Calculated properties

compound	symmetry	case	functional	remark	result	experiment
ordered TiSi0.75Ge0.25	#69	neutral Ge-on-Ti antisite defect (site 2 of 2), 32-atom cell	GGA-PBE	-	mean outward NN displacement Δr around the defect 0.029 Å; maximum host-atom displacement 0.195 Å	-
Ga2AlB2P5	Cm	As substituting for P (next to 4 Ga), 1 in 15	HSE06@PBE	-	theoretical maximum bandgap in the neighbourhood of the Fermi energy 1.388 eV; theoretical E_gap (HOMO-LUMO) 1.388 eV	-
vacancy-ordered double perovskite Cs2SnCl6	Fm-3m	-	GGA-PBE	-	a 10.73 Å	a = 10.381 Å (cubic)
BiInSb4Te9	#8	-	PBE+D3(BJ)	-	average layer spacing d_avg 9.939 Å	-
SnAl2	#180	(11-20) surface, 11.2 Å film	r2SCAN+SOC	doubtful	mean density of states in a window of roughly ±0.2 eV centred on E_F 0.402 states/eV per atom	-
RuNiGe4	#166	-	GGA-PBE	-	V/N 16.9 Å³/atom	-
Al4Sb3As	P-43m	-	PET-MAD-S 1.6 (machine-learned potential)	-	G_H 29.83 GPa; Hill Young's modulus E_H 75.62 GPa; highest phonon frequency at q = 0 for the cell used in the calculation 346.8 1/cm; E_mix (ref. AlSb and AlAs, both F-43m) 24.10 meV/atom	-
HfZrSe3Te	Pm	sheet, 1 layer	PBE+D3(BJ)	-	work function Φ 4.90 eV	-
wurtzite GaP	#186	-	GGA-PBEsol	doubtful: it includes the strain energy of another functional's geometry	formation energy -0.37 eV per atom	GaP (F-43m): formation enthalpy = -103.8 kJ/mol, or -0.5379 eV/atom (from red phosphorus)
δ-GaSe	P63mc	sheet, 2 layers	HSE	-	theoretical E_g (direct) 2.393 eV	GaSe (P63mc): band gap = 2.3 eV (film, 3 layers, 77 K, scanning tunnelling spectroscopy)
Si4C3Ge	#186	-	HSE	-	theoretical maximum bandgap in the neighbourhood of the Fermi energy 0.651 eV; theoretical E_gap (HOMO-LUMO) 0.651 eV	-
ordered AlAs0.5Sb0.5	#156	-	GGA-PBE	-	a 4.216 Å; length of lattice vector c 6.949 Å; mass per unit volume 3.891 g cm⁻³; mean distance to the closest neighbouring atom 2.544 Å; smallest interatomic separation 2.497 Å	-
CsLi2Cl3	#63	-	MACE-MPA-0+D3(BJ) (machine-learned potential)	-	formation energy -2.08 eV per atom	-
GeSi5	P3m1	(11-20) surface, 7.8 Å film, hydrogen-capped	HSE06@PBE	-	theoretical electronic band gap 1.87 eV	-
VSe2	#164	freestanding sheet, 3 layers	vdW-DF	-	work function Φ 5.06 eV	VSe2 (P-3m1): work function = 5 eV (film, 1 layer, 300 K, synchrotron photoemission)
TiMoN2	#164	(10-10) surface, 4.9 Å film	GGA-PBE	-	mean density of states in a window of roughly ±0.2 eV centred on E_F 0.561 states/eV per atom	-
VAl3O6	#146	Ti substitutional on vanadium, 1 in 4	vdW-DF-C09	-	total magnetic moment per cell 7 μ_B; largest on-site spin moment 1.981 μ_B	-
MgScSe2I	I-4m2	(100) surface, 4.3 Å film	GGA-PBEsol	-	mean distance to the closest neighbouring atom 2.561 Å; geometric slab thickness excluding atomic radii 3.615 Å; smallest interatomic separation 2.414 Å	-
MgIn2Se4	#166	freestanding sheet, 2 layers	r2SCAN+rVV10	-	E_vac − E_CBM 4.68 eV	-
Zr3CN2	#71	-	rev-vdW-DF2	-	mean density of states in a window of roughly ±0.4 eV centred on E_F 0.283 states/eV per atom	-
PtSeTe	P-3m1	(10-10) surface, 6.8 Å film	GGA-PBEsol	-	mean density of states in a window of roughly ±0.2 eV centred on E_F 0.176 states/eV per atom	-
wurtzite MgSe	-	(11-20) surface, 8.4 Å film	PET-OMAD-S (machine-learned potential)	-	γ_surf 0.44 J/m²	-
Pd2In2Bi	#156	Pb substitutional on In (site 4 of 4), 25% Pb	PW91	-	mean density of states in a window of roughly ±0.4 eV centred on E_F 0.450 states/eV per atom	-
Cs2HgO2	#139	(110) surface, 9.6 Å film	LDA	doubtful: it includes the strain energy of another functional's geometry	γ_surf 0.23 J/m²	-
Pt5S2Se8	P-3m1	Sb substituting for Se (site 2 of 4), 12.5% Sb	GFN1-xTB (tight binding)	-	mean density of states in a window of roughly ±0.4 eV centred on E_F 0.364 states/eV per atom	-
Ag2In5	#12	-	GGA-PBEsol	-	smallest interatomic separation 2.999 Å	-
Ba2SrPbF4Cl2I2	#6	-	SevenNet-l3i5+D3(BJ) (machine-learned potential)	-	incompressibility 34 GPa	-
BeSnAs2	#160	-	PET-MAD-S 1.6 (machine-learned potential)	-	formation energy -0.18 eV per atom	-
Al3InP4	P-43m	neutral P interstitial, 32-atom cell	GGA-PBEsol	-	theoretical maximum bandgap in the neighbourhood of the Fermi energy 1.044 eV; theoretical E_gap (HOMO-LUMO) 0.000 eV	-
Cd5SSe4	R3m	(11-20) surface, 8.7 Å film	RPBE	-	valence band maximum below the vacuum level 5.74 eV	-
Bi2Te3-type In2Te3	-	-	PBE+D3(BJ)	-	mean density of states in a window of roughly ±0.2 eV centred on E_F 0.271 states/eV per atom	-
SeS	#123	(001) surface, 16.5 Å film	PW91	doubtful: it includes the strain energy of another functional's geometry	γ_surf -0.04 J/m²	-